First-principles data

Formula; Symmetry; System; Method; Remark; Result; lab value
Cs2TaNbO6; P4/mmm; -; GGA-PBEsol; -; "stiffness matrix element C33 368.6 GPa; stiffness matrix element C44 115.4 GPa; Poisson's ratio (Voigt–Reuss–Hill average) 0.229; speed of sound (longitudinal, polycrystalline) 6.773 km/s; aggregate shear-wave velocity V_S 4.013 km/s; Debye temperature derived from elastic moduli 552.2 K"; -
rocksalt barium monotelluride; Fm-3m; -; PET-OMat-S (machine-learned potential); -; volume per atom 45 A^3/atom; volume 42.62 Å³/atom (diffraction)
Al3Ru3Ti2; P-4m2; +1.6% equibiaxial strain in (100); GGA-PBE; -; "electronic density of states near the Fermi level (within about 0.2 eV) 0.520 states/eV per atom; energy relative to the unstrained structure 2.657 meV atom⁻¹; mean biaxial stress (tension positive) 1.845 GPa"; -
InO3Sc; R-3; -; MACE-MPA-0 (machine-learned potential); -; "polycrystalline shear modulus in the Voigt-Reuss-Hill approximation 70.43 GPa; Hill-averaged Young's modulus 184.5 GPa; stiffness matrix element C11 273.5 GPa; stiffness matrix element C12 134.7 GPa; stiffness matrix element C13 104.6 GPa; stiffness matrix element C33 232.8 GPa"; -
rutile nickelous fluoride; P4_2/mnm; -; B3LYP; -; "calculated direct band gap 5.618 eV; maximum spin magnetic moment on a single atom 1.755 μB"; band gap 9.0 eV, ordered moment 2 μB (rutile, for Ni)
Co3NiSi4; R3; ε_[0001] = +2.4%, uniaxial; GFN1-xTB (tight binding); -; "energy relative to the unstrained structure 2.301 meV atom⁻¹; applied uniaxial stress (σ > 0 for tension) 2.562 GPa"; -
β-tin-type indium monoantimonide; -; (001) biaxial strain, ε_∥ = +1.6%, ε_⊥ = 0; r²SCAN; doubtful; energy relative to the unstrained structure 5.719 meV atom⁻¹; -
magnesium tin nitride; P3m1; -; PET-OMAD-S (machine-learned potential); -; "polycrystalline shear modulus in the Voigt-Reuss-Hill approximation 59.60 GPa; Hill-averaged Young's modulus 153.7 GPa; stiffness matrix element C11 221.5 GPa; stiffness matrix element C12 96.21 GPa; stiffness matrix element C13 65.22 GPa; stiffness matrix element C33 203.7 GPa"; -